Calculated properties

titanium(IV) selenide (Pa-3, cubic) | LDA | incompressibility 101 GPa
CaGdPTe (R3m, rhombohedral) | HSE12 | calculated VBM–CBM gap 1.05 eV
C2HfN5Nb6 (Imm2, orthorhombic), under an applied pressure of 16 GPa | r2SCAN | unit-cell edge length a 3.102 Å | length of lattice vector b 4.358 Å | cell length c 21.83 Å | density 9.338 g/cc | average nearest-neighbor distance 2.168 Å | shortest bond length from C to its first coordination sphere 2.161 Å
BiCl6V (R-3, rhombohedral) | LDA | atomic volume 22.1 A^3/atom
ordered AgCuAl0.5In0.5GaSe2Te2 (C2, monoclinic), ε_biax = +2% in the (100) plane | HSE06 | calculated lowest direct bandgap 1.139 eV
Ca2GeMgN (P4/mmm, tetragonal) | SevenNet-l3i5 (machine-learned potential) | lowest optical phonon frequency at Γ (imaginary shown as negative) 43.20 cm⁻¹
Zr3HfSe2Te6 (P2/m), -1.2% biaxial strain in the (010) plane | r²SCAN+rVV10 | longest Te bond length in the first coordination shell 2.925 Å | (010) out-of-plane strain 0.405 %
AlGaP2Te4Se4 (P1), +1% uniaxial strain along [100] | HISS | calculated lowest direct bandgap 1.772 eV
Ti5W2 (I4/mmm) | PET-OMat-S (machine-learned potential) | lowest optical phonon frequency at Γ (imaginary shown as negative) 76.77 cm⁻¹
TaNbS8 (P422) | PET-OMat-S (machine-learned potential) | lowest optical phonon frequency at Γ (imaginary shown as negative) 117.6 cm⁻¹
C4H5N3O2 (P1), at 6 GPa | r²SCAN+D3(BJ) | atomic volume 7.6 A^3/atom [measured: C4H5N3O2 (P1) at ambient pressure: volume 9.69 Å³/atom (105 K, diffraction)]
HfPtS4 (P1, triclinic), under an applied pressure of 6 GPa | r²SCAN+rVV10 (remark: doubtful) | conduction-band effective mass 0.60 mₑ
ordered Ba0.5Sr0.5HfO3 (R3m, rhombohedral) | HSE06 | conduction-band effective mass 0.47 mₑ
S4SeTeZr3 (P3m1, trigonal) | r²SCAN-L | calculated VBM–CBM gap 0.00 eV
C2KO6Sc (R-3, rhombohedral), at the lattice parameters of KTlC2O6 | PBEsol | strong-absorption onset (α = 10 μm⁻¹) 4.610 eV | reflectance at 589 nm 7.816 % | optical constant n at 589 nm 1.776 | optical constant k at λ = 589 nm 0.000 | optical constant n at 193 nm 1.721 | optical constant k at λ = 193 nm 0.704
Al4AsNP2 (Pmm2, orthorhombic) | r2SCAN | atomic volume 17.9 A^3/atom